Ta₂TiNb₁₂ (space group I4/m), ε_[001] = -0.75%, uniaxial | PET-MAD-S 1.6 (machine-learned potential) | volume 18 Å³ per atom
CdHg₃Se₂Te₂ (space group Cmm2) | r2SCAN meta-GGA | volume 32 Å³ per atom
Ga₃NP₂ (space group P3m1) | PET-MAD-S 1.6 (machine-learned potential) | volume 17 Å³ per atom
La₂Au₆Al (space group P-3m1), ε_[0001] = -0.8%, uniaxial | r2SCAN meta-GGA | volume 22 Å³ per atom
YAlO₂S (space group P4mm), (001) in-plane biaxial strain of -2.4% | HSE06 hybrid DFT | volume 14 Å³ per atom
CdS (space group R3m) | DFT-LDA | volume 24 Å³ per atom; vs measured: CdS (F-43m): volume 24.81 Å³/atom (diffraction)
MgLa2MoO6 (space group R-3) | mBEEF | volume 13 Å³ per atom
PdCd (space group Pm-3m) | DFT (PBEsol) | volume 17 Å³ per atom; vs measured: PdCd (P4/mmm): volume 16.64 Å³/atom (diffraction)
CoGa₂O₆ (space group Pnnm), without spin polarization | DFT (PBEsol) | volume 10 Å³ per atom
Ru₆In₅Sn (space group Cmmm), (001) in-plane biaxial strain of +2% | r2SCAN meta-GGA | volume 17 Å³ per atom
AgCuZnGeTe4 (space group I-4), -2% biaxial strain in the (001) plane | SevenNet-0 (machine-learned potential) | volume 29 Å³ per atom
LaAu₂Si₂ (space group P4/nmm) | HSE06 hybrid DFT | volume 20 Å³ per atom; vs measured: LaAu2Si2 (I4/mmm): volume 19.15 Å³/atom (diffraction)